TASK run on chalcopyrite InLiTe2 finished: calculated band gap = 2.58 eV [expt.: band gap = 1.5 eV (tetragonal, direct)]
r²SCAN+rVV10 run on Hf4Ba5S13 (space group I4/mmm, no. 139) finished: calculated band gap = 0.91 eV
r²SCAN+rVV10 run on In5Te (space group P-1, no. 2) finished: calculated band gap = 0.00 eV
HSE06 run on La4O4Se3 (space group Amm2, no. 38) finished: calculated band gap = 2.25 eV [expt.: band gap = 1.89 eV (diffuse reflectance)]
HSE06 run on CsPN2 (space group C2/c, no. 15) finished: calculated band gap = 4.79 eV
HSE06 run on Pb2VO8Se2Cl (space group P21, no. 4) finished: calculated band gap = 2.37 eV [expt.: Pb2VO8Se2Cl (monoclinic): band gap = 2.41 eV]
r²SCAN+U run on WFeO4 (space group P-1, no. 2) finished: calculated band gap = 1.86 eV
r²SCAN run on TaSmN2 (space group Pnma, no. 62) (remark: 4f levels left out) finished: calculated band gap = 0.00 eV
HSE06 run on BaLaCuS3 (space group Pnma) finished: calculated band gap = 1.92 eV
HSE06 run on Al2Zn3Te6 (space group R3, no. 146) finished: calculated band gap = 2.46 eV
HSE06 run on K3GaP2 (space group Ibam) finished: calculated band gap = 1.53 eV
r²SCAN+rVV10 run on ZnTeO4 (space group P2/c, no. 13) finished: calculated band gap = 1.48 eV
r²SCAN+U run on V2Zn3O8 (space group C2/m, no. 12) finished: calculated band gap = 3.02 eV [expt.: V2Zn3O8 (Cmce): band gap = 2.96 eV (powder, UV-vis absorption edge with integrating sphere)]
G0W0 with spin-orbit coupling run on MoZr3N6 (space group Cmc21, no. 36) finished: calculated band gap = 2.41 eV
DD-r²SCANH with spin-orbit coupling run on 8H-ZnS finished: calculated band gap = 3.93 eV [expt.: band gap = 3.83 eV (8H)]
HSE06 run on SnCa3Se4 (space group R-3m, no. 166) finished: calculated band gap = 2.07 eV
HSE06 run on NaSbP2Se6 (space group P21, no. 4) finished: calculated band gap = 2.37 eV
HSE06 run on ThNiSn (space group F-43m) finished: calculated band gap = 0.55 eV
r²SCAN run on TiHfC2 (space group R-3m, no. 166) finished: calculated band gap = 0.00 eV
HSE06 run on V2TiO4 (space group Cmmm, no. 65) finished: calculated band gap = 1.34 eV
DD-r²SCANH with spin-orbit coupling run on ZrMgN2 (space group I41/amd, no. 141) finished: calculated band gap = 1.76 eV
HSE06 run on SrCaPb (space group Pnma) finished: calculated band gap = 0.58 eV
r²SCANh run on AgGaTe2 (space group I-42d) finished: calculated band gap = 1.29 eV [expt.: band gap = 1.32 eV]
HSE06 run on Pb2K2Ge2O7 (space group P-3, no. 147) finished: calculated band gap = 4.06 eV